Simulation summary

Formula; Symmetry; Case; Method; Remark; Result; measured
Pd2 Ti1 Zn3; P4mm, tetragonal; Ag_Zn (next to 5 Pd, 1 Ti and 8 Zn), sublattice concentration 1/12; mBEEF; -; "average DOS within approximately ±0.4 eV of the Fermi level 0.463 states/eV per atom; spin polarization near the Fermi level 9.22 %; total spin moment per cell 3.089 μ_B; maximum local spin moment 0.679 μ_B"; -
Al1 Fe2; I4/mmm, tetragonal; (100) slab, film thickness 4.3 Å; HSE06 hybrid DFT; -; net spin moment 1.98 μ_B/atom; -
PbO2 (lead dioxide); Pnma, orthorhombic; -; vdW-DF-cx; doubtful: the average over energy may be far from the value at the Fermi level itself, and can even change the other way; average DOS within approximately ±0.4 eV of the Fermi level 0.574 states/eV per atom; -
Ge2Si3C5; -; Pb substituting for Si (site 2 of 3) in a sheet, 1 in 12; MVS; doubtful; electron work function 4.82 eV; -
LiAlPb2O6; R3; Cd substituting for Li, 1 in 4; PET-MAD-S 1.6 (machine-learned potential); -; substitution energy 1.26 eV; -
HfZrAg; P4/nmm; neutral Zr vacancy, 24-atom cell, from the pure elements; MS1; doubtful: it includes the strain energy of another functional's geometry; ΔEf 2.67 eV; -
Co1 Cu1 Ni1 S4; Imma, orthorhombic; -; OFR2; -; average DOS within approximately ±0.4 eV of the Fermi level 0.412 states/eV per atom; -
ZnCo2O4; I41/amd; -; HSE06 hybrid DFT; -; "calculated widest band gap in the vicinity of the Fermi level 3.992 eV; calculated HOMO-LUMO energy gap ΔEHL 3.992 eV"; ZnCo2O4 (Fd-3m): band gap = 1.3 eV (film, x-ray photoemission and absorption with optical spectroscopy)